DFT (PBE) run on ZrTa7WS [P4/nmm], no spin finished: volume = 18.3 Å³/atom
r2SCAN meta-GGA run on RbUF4 [P21/m] finished: density = 6.58 g/cm³, energy above competing phases = 19 meV/atom, cohesive energy = 5.28 eV/atom
r2SCAN meta-GGA run on Mn5Fe4Al3 [C2/m] finished: magnetic moment = 2.32 μB/atom
DFT (PBE) run on LiCaAlF6 [P-31c] finished: volume = 12.1 Å³/atom [experimental value: volume = 11.63 Å³/atom (diffraction)]
r²SCAN+U+rVV10 run on Fe3S2Br5 [Imm2] finished: largest atomic moment = 3.73 μB, magnetisation = 0.00 T, lead of parallel spins over the best other order = -162 meV per magnetic atom
r²SCAN+rVV10 run on CsRuAs [P4/nmm] finished: calculated band gap = 0.00 eV
r2SCAN meta-GGA run on Dion–Jacobson CsNdTa2O7 [P4/mmm] finished: volume = 15.6 Å³/atom
DFT (PBE) run on LaFe2Co3 [P6/mmm] finished: largest atomic moment = 2.57 μB, magnetisation = 1.16 T, size of the spin polarisation at Fermi level = 48 %, lead of parallel spins over the best other order = 77 meV per magnetic atom
HSE06 hybrid DFT run on LiPbIF2 [P4mm] finished: calculated band gap = 3.82 eV
r²SCAN+rVV10 run on K2FeI4 [P21/m] finished: volume = 39.9 Å³/atom
r2SCAN meta-GGA run on LiCa3RuO6 [R-3c] finished: magnetisation μ0M in r2SCAN = 0.00 T
r2SCAN meta-GGA run on KAgPdF6 [F-43m] finished: density = 4.78 g/cm³, energy above competing phases = 45 meV/atom, cohesive energy = 3.30 eV/atom
HSE06 hybrid DFT run on Li2MgSnSe4 [Pmn21] finished: calculated least direct gap = 2.64 eV [experimental value: band gap = 2.62 eV (orthorhombic diamond-like, powder, 300 K, UV-vis-NIR diffuse reflectance)]
r²SCAN+U run on KNaMo2F6 [I4/mmm] finished: density = 3.39 g/cm³, energy above competing phases = 411 meV/atom
r2SCAN meta-GGA run on TaVN [P3m1] finished: shear modulus = 134 GPa, Young's modulus = 343 GPa
r2SCAN meta-GGA run on RbNaO2 [Pnma] finished: formation energy = -1.12 eV/atom